Simulation summary

Calculations on CrCl3 (space group P3212, No. 153) with rVV10 (remark: doubtful: the cell's symmetry or starting geometry may have kept it from a lower structure) yield a lattice constant c of 18.49 Å and a density of 2.732 g/cm³. Experimentally, it has a = 6, c = 17.3 Å (hexagonal CrCl3 type). Experimentally, CrCl3 (hexagonal) has a density of 2.87 g/cm³ (298 K).

With PBEsol, we obtain for Na2PtH4 (space group I4/mmm, No. 139) ((100) plane strained biaxially by +3%) a lattice constant c of 6.846 Å, a density of 4.342 g/cm³, a mean distance to the nearest neighbour of 1.897 Å, a shortest distance from Pt to its first shell of neighbours of 1.651 Å, a longest distance from Pt to its first shell of neighbours of 1.651 Å and a strain normal to the (100) plane of -1.265 %. As measured, unstrained Na2PtH4 (I4/mmm) has a = 5.274, c = 6.788 Å (powder diffraction).

Calculations on TiCrCo2Sb2 (space group R3m, No. 160) (+1% [11-20] uniaxial strain) with PBEsol yield a lattice constant c of 19.93 Å, a density of 7.893 g/cm³, a mean distance to the nearest neighbour of 2.471 Å, a shortest distance from Cr to its first shell of neighbours of 2.468 Å, a longest distance from Cr to its first shell of neighbours of 2.540 Å and a mean transverse strain of -0.295 %.

Calculations on HfCoNiSi2 (space group I-4m2, No. 119) ((100) plane strained biaxially by +1.5%) with PBEsol yield a lattice constant c of 9.774 Å, a density of 8.805 g/cm³, a mean distance to the nearest neighbour of 2.363 Å, a shortest distance from Co to its first shell of neighbours of 2.241 Å, a longest distance from Co to its first shell of neighbours of 2.253 Å and a strain normal to the (100) plane of -1.499 %.

With r²SCAN, we obtain for rutile GeO2 ((100) plane strained biaxially by +2%) a lattice constant c of 2.936 Å, a density of 6.082 g/cm³, a mean distance to the nearest neighbour of 1.903 Å, a shortest distance from Ge to its first shell of neighbours of 1.903 Å, a longest distance from Ge to its first shell of neighbours of 1.911 Å and a strain normal to the (100) plane of -2.070 %. Measurements on unstrained GeO2 (P42/mnm) find a = 4.395, c = 2.86 Å (diffraction). Measurements on unstrained GeO2 (tetragonal, P42/mnm) find a density of 6.239 g/cm³ (298 K).

Calculations on ScPb2NbO6 (space group Pmm2, No. 25) with r²SCAN (remark: doubtful) yield a lattice constant c of 4.284 Å and a shortest distance from Nb to its first shell of neighbours of 1.814 Å.

Calculations on Tl6TeO6 (space group R-3, No. 148) (+2.25% [1-100] uniaxial strain) with PBE yield a lattice constant c of 11.15 Å, a density of 7.844 g/cm³, a mean distance to the nearest neighbour of 2.176 Å, a shortest distance from O to its first shell of neighbours of 1.972 Å, a longest distance from O to its first shell of neighbours of 1.978 Å and a mean transverse strain of -0.899 %.

With PBE, we obtain for BaSrIrO4 (space group I4mm, No. 107) (-4.5% [100] uniaxial strain) a lattice constant c of 13.30 Å, a density of 7.663 g/cm³, a mean distance to the nearest neighbour of 2.179 Å, a shortest distance from Ba to its first shell of neighbours of 2.591 Å, a longest distance from Ba to its first shell of neighbours of 2.949 Å and a mean transverse strain of 1.755 %.

With PBEsol, we obtain for NiCu5Al2 (space group R-3m, No. 166) ((11-20) plane strained biaxially by -1%) a lattice constant c of 19.72 Å, a density of 7.652 g/cm³, a mean distance to the nearest neighbour of 2.444 Å, a shortest distance from Ni to its first shell of neighbours of 2.464 Å, a longest distance from Ni to its first shell of neighbours of 2.491 Å and a strain normal to the (11-20) plane of 0.696 %.

Calculations on HgZn3S4 (space group P3m1, No. 156) ((10-10) plane strained biaxially by -2%) with PBEsol yield a lattice constant c of 12.57 Å, a density of 5.382 g/cm³, a mean distance to the nearest neighbour of 2.323 Å, a shortest distance from Hg to its first shell of neighbours of 2.475 Å, a longest distance from Hg to its first shell of neighbours of 2.490 Å and a strain normal to the (10-10) plane of 1.993 %.

With rev-vdW-DF2, we obtain for Re4S2SeTe5 (space group P3m1, No. 156) (remark: doubtful) a lattice constant c of 27.18 Å.

With PBE, we obtain for SrCaTiSnO6 (space group I-4, No. 82) ((100) plane strained biaxially by -1.5%) a lattice constant c of 7.948 Å, a density of 5.255 g/cm³, a mean distance to the nearest neighbour of 2.076 Å, a shortest distance from Sr to its first shell of neighbours of 2.571 Å, a longest distance from Sr to its first shell of neighbours of 3.079 Å and a strain normal to the (100) plane of 1.198 %.